[GGA-PBEsol] orthorhombic CdSO4 (cadmium sulfate) in Cmcm: density = 4.375 g/cm³, mean distance to the nearest neighbour = 1.610 Å, lattice constant a = 5.339 Å, lattice constant b = 8.273 Å, lattice constant c = 7.166 Å, mean distance from the Cd site to its 6 nearest neighbours = 2.295 Å; vs expt.: CdSO4 (Pmn21): density = 4.69 g/cm³ (293 K)
[GFN1-xTB (tight binding)] SiGe in P-6m2, -0.8% uniaxial strain along [11-20] (remark: without LO-TO splitting): top optical phonon = 441 cm-1; vs expt.: Si0.5Ge0.5 (diamond-type random alloy, Fd-3m): highest zone-centre phonon = 490 cm⁻¹ (film, 300 K, Raman scattering)
[PET-OMAD-S (machine-learned potential)] ZrO2 in P42/nmc, +2% uniaxial strain along [100]: energy relative to the unstrained cell = 3.220 meV/atom, uniaxial stress, positive in tension = 4.698 GPa
[LDA] orthorhombic ZrSiO4 (zirconium silicate) in Cmmm: energy of formation = -3.20 eV/atom; vs expt.: ZrSiO4 (phase not stated): formation enthalpy = -2033.4 kJ/mol (298 K)